Computed values

LiAl2BiO6 (R3) was studied in DFT-PBEsol (remark: doubtful), where its average electronic part of the relative permittivity equals 4.951 and its polarization-averaged long-wavelength refractive index equals 2.225.
Within hybrid DFT (HSE06), tetragonal strontium aluminum niobate (I4/m) is found to have a computed band gap of 4.57 eV.
Within DFT (r2SCAN), tetragonal MgZn2Se3 (I-4m2) (biaxially strained by -2% in the (001) plane) is found to have a V/N of 23.4 Å³/atom.
Within revTPSS, trigonal SnTaGe2 (P3m1) is found to have a computed band gap of 0.00 eV.
Within PET-OMAD-S (machine-learned potential), ScPdAu4 (C2/m) is found to have a lowest q = 0 optical phonon frequency ν_opt (minus sign if imaginary) of 66.55 cm⁻¹.
cubic MgZrIrAl (F-43m) (at the lattice parameters of MgZrIrIn) was studied in DFT (r2SCAN) (remark: without LO-TO splitting), where its highest-frequency Γ mode without LO–TO splitting equals 303 cm⁻¹.
monoclinic magnesium metavanadate (C2/m) (-3.6% uniaxial deformation along [100]) was studied in PBE0-1/3 (remark: doubtful: a label or description may not fit the structure that was computed), where its computed band gap equals 5.88 eV.
Within vdW-DF2, tetragonal Ti3NbCN3 (P4mm) is found to have a V/N of 10.6 Å³/atom.
InAl3P2Sb2 (Cmm2) was studied in r²SCANh, where its computed band gap equals 1.28 eV.
Within rigid-ion Morse (force field), tetragonal ordered Mg0.5Zn0.5O (P4/nmm) is found to have a V/N of 9.3 Å³/atom.
rhombohedral In3Al2NP4 (R3m) was studied in DFT (r2SCAN), where its E_f equals -0.43 eV/atom.
Within WC, Sc3AlC (P63/mmc) (on the lattice of Sc3AlO) is found to have a density of electronic states g(E) within roughly 0.2 eV on either side of the Fermi level of 0.357 states/eV per atom.
Within PET-OMat-S (machine-learned potential), tetragonal indium (I4/mmm) (biaxially strained by -1.5% in the (100) plane) is found to have an energy relative to the unstrained structure of 2.973 meV per atom and an average in-plane stress (σ_xx + σ_yy)/2 (tensile > 0) of -1.146 GPa.
Within LDA (VWN), chalcopyrite CuBS2 is found to have a computed band gap of 1.64 eV. In the lab, it shows a band gap of 3.61 eV (powder, UV-Vis diffuse reflectance).
Within DFT (LDA), NiAs-type niobium monosulfide is found to have a density of electronic states g(E) within roughly 0.2 eV on either side of the Fermi level of 0.639 states/eV per atom and an average band velocity magnitude at E_F of 5.492 10⁵ m/s.
Within DFT (r2SCAN), tetragonal SrLa2ZnO5 (I4/mcm) is found to have an E_f of -3.04 eV/atom.
Within TASK, orthorhombic Ti6HfNb2In3 (Cmmm) (biaxially strained by +2.4% in the (001) plane) is found to have a density of electronic states g(E) within roughly 0.4 eV on either side of the Fermi level of 1.010 states/eV per atom.
Within SevenNet-0 (machine-learned potential), YInSe2S (Cc) is found to have an E_f of -1.18 eV/atom.
Within DFT (r2SCAN), tetragonal Ba2SrMg (P4/mmm) (at the lattice parameters of Ba2SrZn) is found to have a computed band gap of 0.00 eV.
Within DFT-PBEsol, hexagonal Hf4AlAsN2 (P-6m2) is found to have a density of electronic states g(E) within roughly 0.2 eV on either side of the Fermi level of 0.317 states/eV per atom, a Hill-averaged shear modulus G_H of 109.2 GPa, a Hill-averaged Young's modulus of 270.5 GPa, a C11 of 286.9 GPa, a C12 of 98.17 GPa and a C13 of 120.3 GPa.
Within DFT-PBEsol, Ti3N2 (R-3c) is found to have a V/N of 10.9 Å³/atom.
orthorhombic RhCuAl6 (Cmmm) was studied in DFT (r2SCAN), where its density of electronic states g(E) within roughly 0.2 eV on either side of the Fermi level equals 0.367 states/eV per atom.
Within DFT (r2SCAN), monoclinic molybdenum diarsenide (C2/m) (+4.5% uniaxial deformation along [001]) is found to have a lowest q = 0 optical phonon frequency ν_opt (minus sign if imaginary) of 129.7 cm⁻¹.
VP2 (C2/m) was studied in DFT-PBEsol, where its V/N equals 13.2 Å³/atom.